RPBE run on Ba2SbF (space group P4/mmm) finished: calculated band gap = 0.31 eV
r2SCAN0 run on Mg3Al2N4 (space group C2/c), +2.4% uniaxial strain along [100], other dimensions held finished: calculated band gap = 5.12 eV
LDA+SOC run on WC-type NbN (space group P-6m2), +1% biaxial strain in (0001), no Poisson relaxation finished: calculated band gap = 0.00 eV [experiment: unstrained NbN (Fm-3m): band gap = 0 eV (a metal, no gap)]
HSE06 hybrid DFT run on Ca3GeO (space group Pm-3m), on the lattice of Ca3PbO finished: calculated band gap = 0.65 eV [experiment: Ca3GeO (Imma): optical gap = 0.8 eV (from a Tauc plot for a direct gap, at room temperature, by diffuse reflectance, on a pressed powder)]
GGA-PBE run on CuO (space group P4_2/mmc), uniaxial [100] strain of -2% finished: calculated band gap = 0.00 eV
GW (G0W0 from PBE) run on Rb2Mg2SbBi (space group P4mm), uniaxial [001] strain of +2% finished: calculated band gap = 0.87 eV
HSE06 hybrid DFT run on Al4TeSeS2 (space group P3m1) finished: calculated band gap = 0.91 eV
DFT-LDA run on In2Sc5N7 (space group C2/m), (010)-plane biaxial strain: +0.8% finished: calculated band gap = 0.80 eV
GGA-PBE run on HfZrSnO6 (space group P3m1) finished: calculated band gap = 2.46 eV
SCAN run on PbGe5C2 (space group P3m1), at 16 GPa finished: calculated band gap = 0.00 eV
HSE06@PBE run on hexagonal GeSb4Te7, (0001)-plane biaxial strain: -0.5% (remark: doubtful: the step to a band edge, which was taken from another method's bands, may not hold here) finished: calculated band gap = 0.26 eV [experiment: GeSb4Te7 (amorphous): optical gap = 0.5 eV (film, optical transmission)]
DFT-LDA run on GaIn4Sb5 (space group Cm) finished: calculated band gap = 0.00 eV [experiment: Ga0.2In0.8Sb (alloy, F-43m): band gap = 0.23 eV (polycrystal, 300 K, electrical and optical)]
GGA-PBEsol run on Cd2GeZnO4 (space group Amm2), at 6 GPa finished: calculated band gap = 0.82 eV
HSE06@PBE run on BiI3 (space group P-3) finished: calculated band gap = 3.06 eV [experiment: BiI3 (R-3): band gap = 1.7 eV (direct)]
GGA-PBE run on Hf4TiC2N3 (space group R3m), +1.5% uniaxial strain along [0001], other dimensions held finished: calculated band gap = 0.00 eV
HSE06@PBE run on CdZn3S3Se (space group R3m), -1.5% uniaxial strain along [0001] finished: calculated band gap = 2.52 eV
vdW-DF-cx run on hcp Ni (space group P63/mmc), spins alternating (11-20) planes finished: calculated band gap = 0.00 eV [experiment: Ni (phase not stated): band gap = 0 eV (a metal, no gap)]
PBE0 run on gamma-Ge3N4 finished: calculated band gap = 3.91 eV
HSEsol run on Cu3TeS3Cl (space group R3m), (11-20)-plane biaxial strain: +1% finished: calculated band gap = 1.62 eV
LAK run on Ti2WHfO8 (space group Pm), (001)-plane biaxial strain: +0.5% finished: calculated band gap = 0.00 eV
HSE06 hybrid DFT run on H2GeMoO6 (space group R-3) finished: calculated band gap = 2.63 eV
DFT-LDA run on Cd2SnSe2Te (space group P3m1) finished: calculated band gap = 0.00 eV
HSE06@PBE run on willemite-II Si3N4, +3.38% shear, axes [001] and [110] finished: calculated band gap = 5.30 eV [experiment: unstrained Si3N4 (amorphous): band gap = 5.0 eV (approximate value)]
HSE06@PBE run on HfZrO4 (space group P-4m2), -1.6% uniaxial strain along [110] finished: calculated band gap = 6.28 eV